Q: What does r2SCAN give for NiCo2S4 in Fd-3m?
A: The DOS within ~0.4 eV of E<sub>F</sub> is 0.526 states/eV per atom.

Task: estimate the PBE result for rhombohedral ZrSiC<sub>2</sub> in No. 160.
Answer: formation enthalpy 0.0 eV/atom

Q: What does PBE give for ZnTaO3 in Pm-3m?
A: The calculated E<sub>gap</sub> is 0.0 eV.

Q: What does r2SCAN give for trigonal Cd<sub>3</sub>SeTe<sub>2</sub> in No. 164?
A: The DOS within ~0.2 eV of E<sub>F</sub> is 0.241 states/eV per atom.

Task: estimate the PBE result for cubic WGe in No. 198 (cell parameters taken from RuGe).
Answer: avg. NN distance r<sub>NN</sub> 2.468 Å and average nearest-neighbor distance at the 13-coordinate W site 2.799 Å

Q: What does HSE06 give for trigonal Cd<sub>7</sub>HgS<sub>6</sub>Te<sub>2</sub> in No. 156?
A: The calculated direct band gap is 0.403 eV.

Q: What does PBEsol give for orthorhombic GaNaK<sub>2</sub>As<sub>2</sub> in No. 72 (under biaxial strain of -3% in the (001) plane)?
A: The cell parameter a is 6.500 Å, the b lattice parameter is 14.33 Å, the c is 6.649 Å, the theoretical density is 3.439 g/cm³, the avg. NN distance r<sub>NN</sub> is 2.833 Å and the shortest Na–neighbor distance in the first coordination shell is 2.900 Å.
Experiment gives GaNaK2As2 (Ibam) a = 6.733, b = 14.809, c = 6.574 Å (diffraction, on the paper's own axes). Experiment gives unstrained GaNaK2As2 (Ibam) a density of 3.25 g/cm³ (X-ray density).

Q: What does optB88-vdW give for orthorhombic Ta<sub>3</sub>CB<sub>2</sub> in No. 38?
A: The formation enthalpy is -0.4 eV/atom.

Q: What does PBEsol give for monoclinic K<sub>2</sub>WO<sub>4</sub> (potassium tungstate) in No. 12 (under 12 GPa)?
A: The maximum first-shell O–neighbour separation r<sub>max</sub> is 1.805 Å and the ΔV/V<sub>0</sub> is -22.03 %.

Task: estimate the vdW-DF-cx result for tetragonal ZnHgMg<sub>2</sub>O<sub>4</sub> in No. 99 (remark: doubtful: it relaxed to a cell whose proportions differ from the given one's by over 8%).
Answer: DOS within ~0.2 eV of E<sub>F</sub> 0.044 states/eV per atom

Q: What does PBE give for KRuO4 in I41/a?
A: The net magnetic moment μ is 0.2 μB/atom.

Q: What does PBE0 give for orthorhombic AuLiClI in No. 25?
A: The calculated direct band gap is 3.039 eV.

Task: estimate the PBE result for Pd2GeSi in Pmn21 (-1% biaxial strain in the (010) plane).
Answer: DOS within ~0.2 eV of E<sub>F</sub> 0.236 states/eV per atom

Q: What does PBEsol give for tetragonal MoWO<sub>6</sub> in No. 99?
A: The theoretical density is 5.600 g/cm³ and the avg. NN distance r<sub>NN</sub> is 1.811 Å.

Task: estimate the RPBE result for AgSbSe2 in P4/mmm.
Answer: DOS within ~0.2 eV of E<sub>F</sub> 0.302 states/eV per atom and mean Fermi velocity ⟨v<sub>F</sub>⟩ 4.037 10⁵ m/s

Q: What does MACE-MPA-0+D3(BJ) (machine-learned potential) give for monoclinic InSc<sub>3</sub>Y<sub>2</sub>N<sub>6</sub> in No. 8?
A: The formation enthalpy is -1.6 eV/atom.

Task: estimate the PET-OMat-S (machine-learned potential) result for trigonal MoTiN<sub>2</sub> in No. 156.
Answer: elastic constant C<sub>44</sub> 2.76 GPa and Hill-averaged Poisson ratio 0.458

Q: What does PBEsol give for monoclinic nickel diphosphide (under biaxial strain of -0.8% in the (100) plane) (remark: doubtful: the gap is so narrow that the bands may be inverted)?
A: The orientationally averaged effective hole mass (harmonic average) is 0.123 m₀.

Task: estimate the WC result for monoclinic Ti<sub>3</sub>SrBa<sub>2</sub>O<sub>9</sub> in No. 6 (under biaxial strain of -1.2% in the (001) plane).
Answer: orientationally averaged effective hole mass (harmonic average) 1.176 m₀

Q: What does PBEsol give for monoclinic InSc<sub>5</sub>N<sub>6</sub> in No. 12?
A: The transverse sound velocity v<sub>t</sub> of the polycrystalline aggregate is 5.310 km/s and the Debye temperature Θ<sub>D</sub> from the average sound velocity is 777.2 K.

Q: What does r²SCAN+rVV10 give for KBiRu2O6 in P4/mmm?
A: The DOS within ~0.2 eV of E<sub>F</sub> is 0.441 states/eV per atom.

Q: What does PBE give for orthorhombic VSi in No. 65?
A: The formation enthalpy is -0.3 eV/atom.

Task: estimate the Stillinger-Weber (force field) result for trigonal CdZnSeTe in No. 156 (under biaxial strain of +2% in the (11-20) plane).
Answer: elastic strain energy 6.703 meV/atom and average of the two in-plane principal stresses (tension taken as positive) 1.891 GPa

Task: estimate the PBEsol result for tetragonal MnLaPS in No. 129 (under 12 GPa).
Answer: ΔV/V<sub>0</sub> -8.394 %

Q: What does PBEsol give for monoclinic Ga<sub>2</sub>BaAs<sub>2</sub> in No. 14 (under 1.5 GPa)?
A: The maximum first-shell As–neighbour separation r<sub>max</sub> is 2.559 Å and the ΔV/V<sub>0</sub> is -3.518 %.

Q: What does PBE give for KBBF (Be<sub>2</sub>KBO<sub>3</sub>F<sub>2</sub>)?
A: The electron effective mass is 0.59 m₀.

Q: What does ADP (force field) give for hcp Nb in P63/mmc (remark: doubtful: it relaxed to a cell whose proportions differ from the given one's by over 8%; without LO-TO splitting)?
A: The highest-frequency Γ mode without LO–TO splitting is 235 cm⁻¹.

Task: estimate the LDA result for WNi in P4/mmm (+1.6% biaxial strain in the (001) plane).
Answer: V/N 13 A^3/atom

Task: estimate the PW91 result for Zn2PbBi in Pm.
Answer: calculated E<sub>gap</sub> 0.0 eV

Q: What does PET-OMat-S (machine-learned potential) give for tetragonal PtPdFe<sub>6</sub> in No. 123?
A: The isotropic shear modulus μ (Hill approximation) is 35.82 GPa, the aggregate Young's modulus Y (VRH) is 98.03 GPa, the elastic constant C<sub>11</sub> is 143.6 GPa, the elastic constant C<sub>12</sub> is 113.1 GPa, the elastic constant C<sub>13</sub> is 116.5 GPa and the elastic constant C<sub>33</sub> is 138.5 GPa.

Task: estimate the LDA result for orthorhombic CrSBr (chromium sulfide bromide) in No. 59 (uniaxially strained by +1.6% along [001]) (remark: doubtful: the gap is so narrow that the bands may be crossed or inverted).
Answer: calculated E<sub>gap</sub> 0.1 eV
As measured, unstrained CrSBr (Pmmn) has an optical gap of 1.37 eV (20 K, exciton resonance from polarised reflectance).

Q: What does PBEsol give for tetragonal VBiPb<sub>2</sub>O<sub>6</sub> in No. 123 (remark: not the ground state)?
A: The Fermi-level density of states is 0.172 states/eV per atom and the degree of spin polarisation around E<sub>F</sub> is 67.80 %.